First-principles data

1. Bi₂O₂Te (space group I4/mmm, tetragonal), (100) face, slab thickness = 7.9 Å: GGA-PBE calculated smallest direct gap 1.135 eV
2. Sb₂Se₂Te (space group R3m, rhombohedral), two-dimensional (2D) nanosheet, 1-layer-thick film: DFT-LDA calculated smallest direct gap 0.963 eV
3. Sr₃As₄ (space group Fdd2, orthorhombic), (010) face, slab thickness = 13.3 Å: GGA-PBEsol calculated smallest direct gap 0.701 eV
4. monoclinic AlGaO₃: HSE06@PBE calculated smallest direct gap 5.354 eV; vs expt.: AlGaO3 (alloy, R-3c): band gap 6.45 eV (film, XPS energy-loss onset)
5. 4H-SnS₂ (space group P6₃mc, hexagonal), two-dimensional (2D) nanosheet, 4-layer: SCAN calculated smallest direct gap 1.818 eV; vs expt.: bulk SnS2 (P-3m1): smallest direct gap 2.88 eV (optical measurement)
6. zinc-blende CdTe (space group F-43m): DFT-LDA calculated smallest direct gap 0.353 eV; vs expt.: band gap 1.5 eV (bulk)
7. Pb5S4Te (space group C2/m), (010) surface, 4.3 Å film: HSE06 hybrid DFT calculated smallest direct gap 2.252 eV
8. Al₂Ga₃Sb₅ (space group R3m, rhombohedral), (112̄0) face, slab thickness = 6.6 Å: GGA-PBE (remark: doubtful: the gap is so narrow that the bands may be crossed or inverted) calculated smallest direct gap 0.389 eV; vs expt.: Al0.4Ga0.6Sb (alloy, F-43m): band gap 1.16 eV (300 K, cast ingot, p-type 8.6e17 to 2.8e18 cm-3, optical)